* K2ReH9 (P-62m, No. 189): r2SCAN+rVV10 cell parameter a 9.429 angstrom, c lattice constant 5.443 angstrom; vs experimental value: a = 9.599, c = 5.549 Å (diffraction)
* 1T-PtS2: B3LYP (remark: it relaxed far from the starting structure) calculated lowest direct bandgap 3.06 eV
* theta-CuAl2 (I4/mcm): LAK rigidity modulus μ of the isotropic aggregate 43.1 GPa, polycrystalline elastic modulus E 114 GPa, aggregate Poisson's ratio 0.328, c11 192 GPa, c12 73.9 GPa, c13 62.8 GPa; vs experimental value: shear modulus = 41.4 GPa (4.2 K, ultrasonic pulse-echo), Young's modulus = 110 GPa, Poisson's ratio = 0.34
* Tl3PS4 (Pnma, No. 62), on the r2SCAN+rVV10 structure: G0W0 from r2SCAN calculated lowest direct bandgap 3.12 eV; vs experimental value: band gap = 2.2 eV (from P K emission and absorption edges, error 0.3 eV, X-ray emission and absorption)
* BaHgS2 (Pmc21, No. 26): LAK mean atomic volume 29.7 Å^3/atom; vs experimental value: volume = 27.86 Å³/atom (296 K, diffraction)
* antifluorite Mg2Sn (Fm-3m, No. 225): vdW-DF-cx cell parameter a 6.768 angstrom; vs experimental value: a = 6.76 Å (cF12)
* TiS3 (P21/m): r2SCAN+D4 (remark: the highest of several in any direction) ω_LO(Γ) 573 1/cm
* wurtzite InN (P63mc, No. 186): MS2 mean atomic volume 15.6 Å^3/atom; vs experimental value: volume = 15.39 Å³/atom (diffraction)